First-principles data

Within HSE06, K2Dy3O(BO3)3 (Cm) (remark: 4f levels left out) is found to have a calculated band gap of 5.18 eV.

Within r²SCAN, Sm3Ga5HfO14 (P1) (remark: 4f levels left out) is found to have a calculated band gap of 3.83 eV.

Within HSE06, Hg2Sb2Te3 (R-3m) is found to have a calculated band gap of 0.00 eV.

Within HSE06, B-V2O5 (C2/c) is found to have a calculated band gap of 2.64 eV. Experiment gives V2O5 (orthorhombic layered (Pmmn)) an optical gap of 2.24 eV (optical transmission).